Calculated properties

4H-SiC (initial space group P63mc, form 1) was studied in DFT-HSE06, where its computed band gap equals 3.19 eV. Experimentally, SiC (P63mc) has a band gap of 3.2 eV (4H, 300 K).
Ni6PdCo (P4/mmm, no. 123) was studied in DFT-r2SCAN, where its computed band gap equals 0.00 eV.
Within DFT-PBEsol, AlGa2InP4 (Pm, no. 6) is found to have a computed band gap of 0.99 eV.
Within DFT-PBEsol, Fe3Ni2 (C2/m) (+1.2% biaxial strain in the (100) plane) is found to have a computed band gap of 0.00 eV.
Within DFT-PBEsol, ZrNbO4 (C2/m) is found to have a computed band gap of 0.00 eV.
Within HSE06@PBE, ZrHfO4 (Pmmn, no. 59) (at 4.5 GPa) is found to have a computed band gap of 6.23 eV.
Within HSE03, wurtzite MgO (P63mc, no. 186) (+0.75% (0001) biaxial strain) is found to have a computed band gap of 4.66 eV. In experiments on unstrained MgO (rock-salt, Fm-3m), the band gap is 7.8 eV (approximate).
Within HSE06@PBE, Ge2Si (C2/m, no. 12) is found to have a computed band gap of 0.98 eV.
Within PBE0, TaScO4 (P-4m2, no. 115) is found to have a computed band gap of 4.84 eV.
Al2GaN3 (I-4m2, no. 119) was studied in GW (G₀W₀@PBE), where its computed band gap equals 4.53 eV. Experimentally, Al2GaN3 (alloy, P63mc) has a band gap of 4.87 eV (film, optical transmittance and reflectance).
α-VNaO3 (C2/c, no. 15) (+1% (100) biaxial strain) was studied in DFT-HSE06, where its computed band gap equals 4.81 eV. Experimentally, unstrained VNaO3 (C2/c) has a band gap of 3.1 eV (powder, 295 K, diffuse reflectance).
Mo3W4 (Fmm2, no. 42) (-1% axial strain in the [010] direction) was studied in rSCAN, where its computed band gap equals 0.00 eV.